At the DFT (LDA) level, half-Heusler TaFeSb (under biaxial strain of -0.5% in the (001) plane) shows a theoretical smallest direct gap of 1.517 eV. According to DFT (r2SCAN), MgSnS2 (space group P4/nmm, no. 129) (pressurized to 2 GPa) has a theoretical smallest direct gap of 1.457 eV. According to HSE06@PBE, Na2HgI4 (space group I-4, no. 82) (under biaxial strain of +2% in the (001) plane) has a theoretical smallest direct gap of 3.187 eV. According to DFT (r2SCAN), a freestanding sheet of Hf3ZrSe4Te4 (+3% equibiaxial in-plane strain) has a theoretical smallest direct gap of 0.467 eV. At the DFT-PBE level, Pb2Nb2O7 pyrochlore (under biaxial strain of -1.6% in the (001) plane) shows a theoretical smallest direct gap of 1.050 eV. At the B3LYP level, TiO2(B) (space group C2/m, no. 12) (under uniaxial strain of +3.6% in the [010] direction) shows a theoretical smallest direct gap of 4.614 eV. As measured, unstrained TiO2 (anatase, I41/amd) has a smallest direct gap of 3.98 eV (experiment quoted from earlier work). According to HSE06@PBE, InGaAl2N4 (space group Pm, no. 6) (under biaxial strain of +1.5% in the (010) plane) has a theoretical smallest direct gap of 2.630 eV. At the hybrid DFT (HSE06) level, GeBi4Te7 (space group P-3m1, no. 164) (under uniaxial strain of -1% in the [0001] direction) shows a theoretical smallest direct gap of 0.673 eV. When unstrained GeBi4Te7 (P-3m1) is measured, the band gap is 0.21 eV (powder, temperature dependence of resistivity in the intrinsic region).